First-principles data

Crystal; Space group; Case; measured; Theory; Result
CrGa4N4V7; P6_3mc; double counting: following, bands: pbesol, kelvin: 600; -; PBEsol+DMFT at 600 K, paramagnetic; "charge gap of the paramagnetic DMFT solution 0.0 eV; effective mass enhancement from dynamical mean-field theory 1.66; DMFT electronic specific heat coefficient per formula unit 58.0 mJ/(mol K²); local magnetic moment at long times in dynamical mean-field theory 1.56 μ_B; DMFT instantaneous local magnetic moment 2.5 μ_B"
BaMgSb2; P-6m2; -; -; r2SCAN+rVV10; computed E_g 0.00 eV
GaTiTaO6; P-421m; -; -; r2SCANh; "computed min. direct gap 3.89 eV; computed band gap in the presence of spin-orbit coupling 3.89 eV; density ρ 6.81 g/cm3; formation energy with respect to competing phases 41 meV per atom"
CoLiO4Ru; Imma; -; -; r2SCAN meta-GGA; "shear modulus of elasticity 58 GPa; Young's modulus (Y) 155 GPa"
CoF7NiSc; C222_1; -; -; r2SCAN+U; "density ρ 4.04 g/cm3; formation energy with respect to competing phases 36 meV per atom"
FeGaInN4Y; P2_1; -; -; r2SCAN meta-GGA; volume 13.8 Å³/atom
N6Ta3Ti; C2/m; -; -; r2SCAN meta-GGA; heat of formation -1.36 eV atom⁻¹
trigonal FeO4P; -; -; volume 13.73 Å³/atom (diffraction); r2SCAN+U; volume 13.8 Å³/atom